{"formula": "Cu3 Si1", "sg": "P6_3/mmc", "case": "S interstitial (S_i)", "xc": "DFT-r2SCAN", "remark": "with the framework broken", "binding energy (BE) of one additional S atom [eV]": -3.13}
{"formula": "Cu2 Mo1 O4", "sg": "Fddd", "case": "F interstitial (F_i)", "xc": "the study of a defect (r2SCAN, against HSE06's band edges, with one trapped carrier's self-interaction removed)", "defect formation energy at mid-gap under the most favorable growth conditions [eV]": -0.09, "interstitial formation energy at mid-gap (elemental reference) [eV]": -2.88}
{"formula": "double perovskite Ca2NiWO6", "xc": "DFT-r2SCAN", "maximum local moment m_max [μ_B]": 1.64, "μ_0M_s [T]": 0.00, "FM stabilisation energy against the most favourable competing order [meV per magnetic atom]": -20, "observed": "ordered moment = 1.94 μB (for Ni, 10 K, neutron powder diffraction)"}
{"formula": "Be2(BO3)(OH)·H2O", "sg": "P1", "xc": "DFT-HSE06", "computed minimum direct band gap [eV]": 7.70}
{"formula": "Al1 Fe2 Ti1", "sg": "Fm-3m", "xc": "DFT-r2SCAN", "computed VBM–CBM gap [eV]": 0.0}
{"formula": "Ca3Pt4Al7", "sg": "Immm", "xc": "DFT-r2SCAN", "mass per unit volume [g cm⁻³]": 6.78, "energy relative to competing phases [meV/atom]": 31, "atomization energy per atom [eV atom⁻¹]": 4.81, "D(EF) [per eV per atom]": 0.43}
{"formula": "Co8 La1 Si5", "sg": "I4/mcm", "case": "(001)-oriented surface", "xc": "DFT-r2SCAN", "F adsorption energy (r2SCAN) [eV]": -0.872}
{"formula": "Ga1 Ge2 Si1 Ti2", "sg": "Pmma", "case": "without spin polarization", "xc": "DFT-r2SCAN", "cell volume per atom [Å³ per atom]": 15}
{"formula": "Ag10 La4 Mg3", "sg": "Cmce", "xc": "DFT-r2SCAN", "cell volume per atom [Å³ per atom]": 23}
{"formula": "S4 Sb2 Si1", "sg": "R-3m", "case": "(10-14)-oriented surface", "xc": "r2SCAN+rVV10", "remark": "perhaps lowered by a distortion", "surface formation energy [J/m^2]": 0.2}
{"formula": "Ga1 Ni6 Pr12", "sg": "Im-3", "xc": "DFT-r2SCAN", "formation energy per atom [eV atom⁻¹]": -0.2}
{"formula": "Ca6 Pb5", "sg": "Immm", "xc": "r2SCAN+rVV10", "net magnetization [μB per atom]": 0.0}
{"formula": "B1 Li1 O2", "sg": "I-42d", "xc": "DFT-HSE06", "computed VBM–CBM gap [eV]": 9.2, "observed": "B1 Li1 O2 (P21/c): optical gap = 7.56 eV (vacuum-UV transmission cutoff)"}
{"formula": "B16 Mo1 Nb15", "sg": "Cmm2", "case": "dilute solid solution of molybdenum", "xc": "DFT-r2SCAN", "impurity solution enthalpy [eV]": -0.31, "enthalpy of solution of the dopant at saturation [eV]": 0.00, "solute misfit volume ΔV [Å^3]": -2.5, "binding energy E_bind between a dopant atom and a vacancy [eV]": 0.35}
{"formula": "S5 Zr1", "sg": "Cmcm", "xc": "rev-vdW-DF2", "net magnetization [μB per atom]": 0.0}
{"formula": "Fe2P-type Pd2Ge", "case": "(20-21)-oriented surface", "xc": "DFT-r2SCAN", "surface formation energy [J/m^2]": 1.3}
{"formula": "Ge1 Hf1", "sg": "Pnma", "case": "(110)-oriented surface", "xc": "DFT-r2SCAN", "E_vac − EF [eV]": 3.7}
{"formula": "As1 Ba2 Ho1 O6", "sg": "Fm-3m", "xc": "DFT-r2SCAN", "mass per unit volume [g cm⁻³]": 7.42, "energy relative to competing phases [meV/atom]": 51}
{"formula": "Ga1 Ge1 Mo6", "sg": "Pm-3", "xc": "DFT-r2SCAN", "net magnetization [μB per atom]": 0.0}
{"formula": "Au1 Mg1 Yb1", "sg": "Pnma", "xc": "DFT-r2SCAN", "shear elastic modulus [GPa]": 26, "E-modulus [GPa]": 68}
{"formula": "Ag3 S2 Sb1 Se2", "sg": "C2", "case": "H interstitial (H_i)", "xc": "the study of a defect (r2SCAN+rVV10, against HSE06's band edges)", "defect formation energy at mid-gap under the most favorable growth conditions [eV]": 1.03}
{"formula": "Au1 O1", "sg": "C2/m", "case": "F interstitial (F_i)", "xc": "r2SCAN+rVV10, against HSE06's band edges", "remark": "relaxed again to an a axis 7% shorter than its try's", "donor CTL below the CB minimum [eV]": 0.19, "acceptor level above the VBM [eV]": 0.67, "depth of the deepest CTL from the closest band edge [eV]": 0.19}
{"formula": "Be3 Ni5", "sg": "P4/mmm", "xc": "DFT-r2SCAN", "cell volume per atom [Å³ per atom]": 9}
{"formula": "ilmenite-type LiNbO3", "sg": "R-3", "case": "O self-interstitial (O_i)", "xc": "the study of a defect in HSE06 (with r2SCAN's lattice and size correction)", "donor ionisation energy EC − ED calculated with HSE06 [eV]": 4.03, "EA − E_VBM of the defect (HSE06) [eV]": 3.11, "deepest defect energy level above the VBM or below the CBM, whichever is closer (DFT-HSE06) [eV]": 2.50}